Simulation summary

* Cr2CuGaSe6 in R3, +1% uniaxial strain along [0001], other dimensions held: HSEsol total magnetic moment per atom 0.5 μ_B/atom
* layered LiNiO2: PBEsol total magnetic moment per atom 0.2 μ_B/atom
* alpha-FeNaO2: PBEsol (remark: not the ground state) total magnetic moment per atom 1.2 μ_B/atom [experiment: saturation moment per atom = 1.25 μB (in a saturating field, pulsed-field magnetization to 25 T)]
* MgCoMn4O8 in F222: r2SCAN total magnetic moment per atom 0.2 μ_B/atom
* CrTi6C4Al in P-6m2, +1% biaxial strain in the (0001) plane: r2SCAN total magnetic moment per atom 0.2 μ_B/atom
* Ni7Pd in P2/m, +3% biaxial strain in the (001) plane, other dimensions held: PBEsol total magnetic moment per atom 0.6 μ_B/atom
* AgLiMnS2 in I-4m2: PBEsol (remark: not the ground state) total magnetic moment per atom 0.9 μ_B/atom
* I6O18Rb2V in P-1: r2SCAN total magnetic moment per atom 0.0 μ_B/atom
* B2CoNi3 in Fmm2, +1.5% uniaxial strain along [001]: PBE total magnetic moment per atom 0.1 μ_B/atom
* FePt in Pm-3m, on the lattice of FeCo: PBE total magnetic moment per atom 1.5 μ_B/atom [experiment: unstrained FePt (L1_0, P4/mmm): saturation moment per atom = 1.7 μB (approximate value, magnetometry)]
* AgRu in P4/mmm: PW91 (remark: doubtful) total magnetic moment per atom 0.2 μ_B/atom
* MoNi in P-6m2, on the lattice of NiFe: PBEsol total magnetic moment per atom 0.0 μ_B/atom